At the r²SCAN+rVV10 level, HgAlSbTe (R3m, #160) shows a net spin moment of 0.00 Bohr magnetons per atom.
At the r²SCAN level, Mg(IO3)2 (P21) shows a net spin moment of 0.00 Bohr magnetons per atom.
At the r²SCAN+rVV10 with independent particles and HSE06's gap, where absorption reaches 1 per μm level, Cu<sub>2</sub>GaAlTe<sub>4</sub> (I-4, #82) (gap: HSE06, wavelength: 589, thickness: 500) (remark: by direct transitions alone, 0.19 eV above the indirect gap) shows an optical absorption edge taken at α = 1 μm⁻¹ of 1.78 eV.
At the r²SCAN level, B2 RuGa (Pm-3m, #221) shows a ΔH<sub>f</sub> of -0.32 eV atom⁻¹. Measurements on it find a formation enthalpy of -70.8 kJ/mol (powder, high-temperature direct synthesis calorimetry).
At the derived from HSE06, and from the study of doping limits (r²SCAN, against HSE06's band edges) level, KLiTe (P4/nmm) shows an energy difference between the n-type and p-type doping limits of 3.71 eV.
According to r²SCAN+rVV10, a (001)-oriented Ga<sub>2</sub>AlAsSe<sub>3</sub> surface (Cm, #8) (remark: from the mean of two faces 0.7 eV apart) has a χ (semilocal DFT) of 4.74 eV and a semilocal ionisation potential IP = E<sub>vac</sub> − E<sub>V</sub> of 5.60 eV.
At the r²SCAN+rVV10 level, WAl<sub>6</sub> (Cmcm, #63) shows a ΔH<sub>f</sub> of -0.01 eV atom⁻¹.
At the r²SCAN level, TbRhGe (Pnma, #62) (remark: 4f moments left out) shows a net spin moment of 0.00 Bohr magnetons per atom.
According to r²SCAN, HfPtAl (P-62m, #189) has a bulk elastic modulus of 175 GPa.
According to r²SCAN with spin-orbit coupling, AuIn5Se8 (P-42m) has a relative weight of the Rashba component in the r2SCAN conduction-band-edge spin texture of 0.00 %, a r²SCAN single-axis weight of the spin polarisation at the bottom of the conduction band of 50 %, a r2SCAN overall share of conduction-band-edge spins along a single axis of 50 % and a r2SCAN VBM valley splitting of 0.000 meV.
At the r²SCAN+rVV10 level, BaLa<sub>2</sub>Te<sub>4</sub> (I-42d, #122) shows a mass per unit volume of 6.40 g/cm^3, a decomposition energy ΔE<sub>d</sub> (compound minus competing phases) of -9 meV per atom and a cohesive energy of 4.92 eV atom⁻¹.
According to r²SCAN, a (120)-oriented orthorhombic CaVO<sub>3</sub> surface (Pnma, #62) has a work function of 4.11 eV.
According to r²SCAN+rVV10, against HSE06's band edges, an Ag dopant on a Cd site in Cd<sub>5</sub>Se<sub>4</sub>S (P3m1, #156) has a depth of the defect's deepest level from the nearer band edge of 0.73 eV.
At the r²SCAN level, Mn3Ni20P6 (Fm-3m) shows a ΔH<sub>f</sub> of -0.43 eV atom⁻¹.
At the r²SCAN level, a (031)-oriented Sc<sub>7</sub>Pd<sub>2</sub>Te<sub>2</sub> surface (Imm2, #44) shows a surface formation energy of 1.05 J/m2.
According to r²SCAN+rVV10, a (11-20)-oriented BiScS<sub>3</sub> surface (R3c, #161) has a surface formation energy of 0.76 J/m2.
At the r²SCAN level, NaCu<sub>2</sub>O<sub>2</sub> (Pnma, #62) shows a maximum local magnetic moment of 0.60 μ_B, a volume magnetization μ<sub>0M</sub> of 0.00 T and an energy of the lowest non-ferromagnetic order relative to the ferromagnetic state of -5 meV per magnetic atom. When it is measured, the ordered moment is 0.56 μB (orthorhombic, powder, for Cu, neutron diffraction).
According to HSE, olivine-type Mn2SiS4 (Pnma) has a theoretical minimum direct band gap of 2.53 eV.
At the r²SCAN level, a C interstitial in RbAg<sub>3</sub>Al<sub>2</sub> (Cmcm, #63) shows an E<sub>bind</sub> (single C interstitial) of -2.67 eV, a volume occupied by a single inserted C atom of 23.7 Å³ and a Δμ<sub>tot</sub> of the cell upon incorporation of a single C atom of 0.00 μ_B.
At the HSE level, Sr<sub>2</sub>F<sub>5</sub> (R-3m, #166) shows a theoretical minimum direct band gap of 3.54 eV.
According to HSE06 with spin-orbit coupling where it matters, at 300 K, Ag<sub>2</sub>BeSnS<sub>4</sub> (I-42m, #121) has a HSE06 hole DOS mass of 1.62 m_0.
At the r²SCAN level, a (210)-oriented VNiSi surface (Pnma, #62) shows a work function of 4.82 eV.
According to r²SCAN+U, a neutral O vacancy in NiGeO3 (R-3) has a ΔM<sub>tot</sub> per vacancy of 0.00 μ_B.
At the r²SCAN+rVV10 level, Ca2Bi (I4/mmm) shows an elongation of the equilibrium crystal habit of 1, a flatness of the Wulff polyhedron of 1.1, a percentage area of the main crystallographic form in the equilibrium habit of 30 %, a weighted surface energy of the Wulff shape of 0.69 J/m2, a formation energy of a 5 nm nanoparticle of -0.757 eV atom⁻¹ and a sphericity (Wulff construction) of 0.93.